{"compound": "SSe3Sr4", "space_group": "P2/c, #13", "system": "neutral Vac_S, relative to the pure elements, supercell of 32 atoms", "method": "PBEsol", "formation energy [eV]": 4.82}
{"compound": "Co2CuAgAl4", "space_group": "C222", "method": "MS-B86bl", "density of states within about 0.4 eV of the Fermi level [states/eV per atom]": 0.168}
{"compound": "CoTa2", "space_group": "I4/mcm, #140", "system": "Na_Ta, on 1 of 16 sublattice sites", "method": "PBEsol", "substitution energy [eV]": 3.85}
{"compound": "InN6Sc3Y2", "space_group": "Pmmm, #47", "system": "Cd_In, on 1 of 4 sublattice sites", "method": "HSE06", "remark": "doubtful: it includes the strain energy of another functional's geometry", "substitution energy [eV]": 1.74}
{"compound": "AlMnPd6", "space_group": "P4/mmm, #123", "method": "r2SCAN", "lattice constant a [Å]": 3.897, "lattice constant c [Å]": 7.720}
{"compound": "YWN3", "space_group": "Ama2", "system": "(010) surface, 21.7 Å film", "method": "r2SCAN", "electron affinity [eV]": 3.26}
{"compound": "CoGeV (100)", "space_group": "Pnma, #62", "system": "film thickness 6.0 Å", "method": "HSE06", "density of states within about 0.2 eV of the Fermi level [states/eV per atom]": 0.402}
{"compound": "rutile O2Sn (101)", "system": "film thickness 10.7 Å", "method": "HSE12", "ionization potential [eV]": 8.65, "experimental value": "O2Sn (P42/mnm): ionisation energy 8.6 eV"}
{"compound": "CuFSeSr", "space_group": "P4/nmm, #129", "method": "vdW-DF3-opt1", "calculated widest gap near the Fermi level [eV]": 1.323, "calculated gap between filled and empty levels [eV]": 1.323, "experimental value": "CuFSeSr (P4/nmm): optical gap 2.8 eV (at an unstated temperature, by optical transmission, on a film)"}
{"compound": "B20 AlPt", "space_group": "P2_13, #198", "system": "Ta_Pt, on 1 of 32 sublattice sites", "method": "r2SCAN+rVV10", "substitution energy [eV]": 3.48}
{"compound": "O4SnSr2 (110)", "space_group": "Cmce, #64", "system": "film thickness 7.8 Å", "method": "WC", "ionization potential [eV]": 4.87}
{"compound": "δ3-MoN", "system": "La_Mo (site 1 of 2), on 1 of 16 sublattice sites", "method": "r2SCAN-L", "substitution energy [eV]": 1.72}
{"compound": "Cd3Mg3O8Zn2", "space_group": "C2/m, #12", "system": "In_Zn, on 1 of 4 sublattice sites", "method": "r2SCAN", "lattice constant a [Å]": 20.62, "lattice constant b [Å]": 3.127, "lattice constant c [Å]": 5.564, "mean distance from the doped site to its 6 nearest neighbours [Å]": 2.210, "change in volume per atom [%]": 3.091}
{"compound": "Heusler Pd2ScSn", "system": "W_Sc, on 1 of 8 sublattice sites", "method": "PBEsol", "substitution energy [eV]": 3.85}
{"compound": "Ba2O6PbSc", "space_group": "Fm-3m, #225", "system": "neutral Sc_Ba, supercell of 30 atoms", "method": "HSEsol", "density of states within about 0.4 eV of the Fermi level [states/eV per atom]": 0.544}
{"compound": "Cu4RuTa", "space_group": "F-43m, #216", "method": "MACE-MPA-0 (machine-learned potential)", "volume [Å³ per atom]": 12.7}
{"compound": "Ge6Se7Sn2Te", "space_group": "Pm, #6", "system": "neutral Te_i, supercell of 32 atoms", "method": "HSE12s", "calculated widest gap near the Fermi level [eV]": 0.828, "calculated gap between filled and empty levels [eV]": 0.828}
{"compound": "MgNi2Zr", "space_group": "Fm-3m, #225", "method": "PBEsol", "density of states within about 0.2 eV of the Fermi level [states/eV per atom]": 0.707, "mean Fermi velocity [10⁵ m/s]": 4.601}
{"compound": "Au3TaSe4", "space_group": "P-43m", "system": "V substituting for Ta, 1 in 4", "method": "MACE-MPA-0 (machine-learned potential)", "substitution energy [eV]": 0.88}
{"compound": "AgGaInLa (110)", "space_group": "F-43m, #216", "system": "film thickness 5.0 Å", "method": "WC", "remark": "doubtful: it includes the strain energy of another functional's geometry", "surface energy [J/m²]": 0.96}
{"compound": "Pd12In3Sn", "space_group": "P4/mmm", "system": "neutral In vacancy (site 1 of 2), 32-atom cell, from the pure elements", "method": "r2SCAN", "formation energy [eV]": 3.41}
{"compound": "As2B2GaN", "space_group": "P3m1, #156", "method": "r2SCAN", "calculated widest gap near the Fermi level [eV]": 0.256, "calculated gap between filled and empty levels [eV]": 0.256}
{"compound": "orthorhombic NiO3Y perovskite (001)", "system": "film thickness 5.1 Å", "method": "r2SCAN", "ionization potential [eV]": 6.05}
{"compound": "V2Pd", "space_group": "P4/nmm", "method": "r2SCAN+D3(BJ)", "remark": "doubtful: it includes the strain energy of another functional's geometry", "formation energy [eV per atom]": -0.19}
{"compound": "H6LiNa2Rh", "space_group": "Fm-3m, #225", "system": "neutral Vac_Na, supercell of 40 atoms", "method": "rSCAN", "net spin moment of the cell [μB]": 1, "largest spin moment on one atom [μB]": 0.150}
{"compound": "AlTi", "space_group": "I4_1/amd, #141", "method": "PBEsol", "density of states within about 0.2 eV of the Fermi level [states/eV per atom]": 0.590, "mean Fermi velocity [10⁵ m/s]": 2.749}
{"compound": "Cu2Pd", "space_group": "I4/mmm, #139", "system": "neutral H_i, supercell of 27 atoms", "method": "r2SCAN+SOC", "density of states within about 0.4 eV of the Fermi level [states/eV per atom]": 0.265}
{"compound": "LaSc3As4Te4", "space_group": "Pm", "method": "MACE-MPA-0 (machine-learned potential)", "volume [Å³ per atom]": 24.4}
{"compound": "AlIr2Zn", "system": "(110)-cut slab, approx. thickness 13 Å, Co instead of the outermost Ir", "method": "HSE06", "calculated band gap [eV]": 0.00}
{"compound": "AlFe3Si2 (110)", "space_group": "P4/mmm, #123", "system": "film thickness 7.8 Å", "method": "r2SCAN", "surface energy [J/m²]": 2.06}
{"compound": "Au5Co", "system": "(101)-cut slab, film thickness ~11 Å, {331}-oriented with respect to the parent cubic axes", "method": "PBEsol", "density of states within about 0.2 eV of the Fermi level [states/eV per atom]": 0.693, "spin polarisation near the Fermi level [%]": -49.61, "largest spin moment on one atom [μB]": 1.907}
{"compound": "BiSbU", "space_group": "P4/nmm, #129", "method": "PBEsol+SOC", "net magnetic moment [μB per atom]": 0.51}